[DFT-HSE06] HfZnAs2 [I-42d, no. 122]: calculated least direct gap = 2.04 eV, calculated band gap with spin-orbit coupling = 1.52 eV, density = 6.38 g/cm³, energy above competing phases = 278 meV/atom
[DFT-r2SCAN] ordered Sn0.1Ge0.1Si0.8 [Cm, no. 8]: calculated least direct gap = 0.55 eV, calculated band gap with spin-orbit coupling = 0.38 eV
[DFT-r2SCAN] rock-salt ZnO: calculated least direct gap = 2.97 eV; vs experimental value: ZnO (wurtzite, P63mc): band gap = 3.37 eV
[DFT-HSE06] MgGa2SiN4 [I-42m, no. 121]: calculated least direct gap = 4.41 eV
[DFT-HSE06] PbZn8Sn3O16 [P2, no. 3]: calculated least direct gap = 2.80 eV, calculated band gap with spin-orbit coupling = 2.81 eV
[DFT-HSE06] Zn2PCl [I-42d, no. 122]: calculated least direct gap = 3.11 eV
[DFT-HSE06] Ca2GaAlO5 [Ima2, no. 46]: calculated least direct gap = 4.56 eV, density = 4.02 g/cm³, energy above competing phases = 29 meV/atom
[DFT-HSE06] CrSn4O11 [P-1, no. 2]: calculated least direct gap = 3.20 eV
[DFT-HSE06] Se2S6 [Fddd, no. 70]: calculated least direct gap = 2.87 eV
[r²SCAN+rVV10] MgAl2GeAs4 [I-42m, no. 121]: calculated least direct gap = 1.77 eV
[DFT-HSE06] BaGeAs2 [I-42d, no. 122]: calculated least direct gap = 1.13 eV, calculated band gap with spin-orbit coupling = 0.58 eV
[DFT-r2SCAN] TlVO3 [Pnma, no. 62]: calculated least direct gap = 3.20 eV
[DFT-r2SCAN] CoTi2Ta2NbO12 [Cmm2, no. 35]: calculated least direct gap = 0.18 eV
[DFT-HSE06] Nd2YMgO5Cl [P2_1/c, no. 14] (remark: 4f levels left out): calculated least direct gap = 5.45 eV
[DFT-HSE06] ordered BeSe0.5S0.5 [Pmn2_1, no. 31]: calculated least direct gap = 4.29 eV, density = 3.42 g/cm³, energy above competing phases = 23 meV/atom
[DFT-HSE06] Y2O3 [R-3c, no. 167]: calculated least direct gap = 6.16 eV, calculated band gap with spin-orbit coupling = 6.05 eV; vs experimental value: Y2O3 (Ia-3): band gap = 5.8 eV; Y2O3 (bixbyite, Ia-3): band gap = 5.5 eV
[DFT-HSE06] Hg3Ti5Br4Cl6 [Cm, no. 8]: calculated least direct gap = 1.17 eV, calculated band gap with spin-orbit coupling = 1.09 eV
[DFT-HSE06] Cs2PbTe2 [Ibam, no. 72]: calculated least direct gap = 2.16 eV, calculated band gap with spin-orbit coupling = 1.80 eV
[DFT-HSE06] Cd2O(O2) [R-3m, no. 166]: calculated least direct gap = 0.89 eV
[DFT-r2SCAN] ScGaO3 [R-3]: calculated least direct gap = 4.98 eV
[DFT-HSE06] MgScAlO4 [P2/m, no. 10]: calculated least direct gap = 5.95 eV
[DFT-HSE06] Bi2Ge2S5 [P-3m1, no. 164]: calculated least direct gap = 1.03 eV
[DFT-HSE06] Rh2O3 [Ia-3, no. 206]: calculated least direct gap = 2.02 eV; vs experimental value: Rh2O3 (III, Pbca): band gap = 1.2 eV
[DFT-HSE06] Ra2CeOsO6 [P63/mmc]: calculated least direct gap = 1.37 eV
[DFT-r2SCAN] Cu2ZnSiS4 [Cmcm, no. 63]: calculated least direct gap = 1.59 eV; vs experimental value: Cu2ZnSiS4 (wurtz-stannite, Pmn21): smallest direct gap = 3.39 eV (single crystal, E perpendicular to c, extrapolated to 0 K, piezoreflectance)
[DFT-HSE06] AlTi2O5F [I4/m, no. 87]: calculated least direct gap = 4.10 eV
[r²SCAN+U+rVV10] TlNi2GeO3(AsO4) [R-3, no. 148]: calculated least direct gap = 3.58 eV
[DFT-HSE06] Cd3BeO4 [Pmn2_1, no. 31]: calculated least direct gap = 1.84 eV, calculated band gap with spin-orbit coupling = 1.83 eV
[DFT-HSE06] Zn3AlAsS3 [Pmn2_1, no. 31]: calculated least direct gap = 2.86 eV
[DFT-HSE06] ThCN [C2/m, no. 12]: calculated least direct gap = 2.91 eV, calculated band gap with spin-orbit coupling = 2.29 eV
[DFT-HSE06] LiAl5Sb5I [Pmn21]: calculated least direct gap = 1.85 eV
[HSEsol] Ga5IrSi3O15 [P2_1/m, no. 11]: calculated least direct gap = 3.04 eV, calculated band gap with spin-orbit coupling = 2.77 eV, density = 5.34 g/cm³, energy above competing phases = 52 meV/atom